First-principles data

When monoclinic Ta2Al3 (40-1) in C2/m is calculated with r²SCAN, the work function is 4.3 eV.

When orthorhombic RbCdBr3 in Pnma is calculated with r2SCAN+rVV10, the calculated band gap is 3.5 eV.

When tetragonal La5RuTe4 in I4/m is calculated with r²SCAN, the density is 6.46 g/cm³, the energy above competing phases is 14 meV/atom, the cohesive energy is 5.03 eV/atom and the states at Fermi level is 0.88 per eV per atom.

When monoclinic Ca2Co3O8 (110) in C2/m (NM calculation) is calculated with r²SCAN, the surface energy is 1.1 J/m2.

We ran a learned potential (on structures that it relaxed and DFT didn't) on orthorhombic GdAl4 in Imma (ion: Al, by: vacancy, directions: 1) and found that its migration barrier for Al by vacancies along the easiest path, by a learned potential is 0.23 eV.

We ran GGA-PBEsol on monoclinic ZrNb5C5 in C2/m and found that its volume is 12 Å³/atom.

When hexagonal Hf3Zr2Ge3 (11-22) in P63/mcm (slab: large) is calculated with r²SCAN, the adsorption energy of F by r2SCAN is -3.381 eV.

When PrZn in P63/mmc is calculated with r2SCAN+rVV10, the volume is 25 Å³/atom. Experimentally, PrZn (Pm-3m) has a volume of 25.16 Å³/atom (diffraction).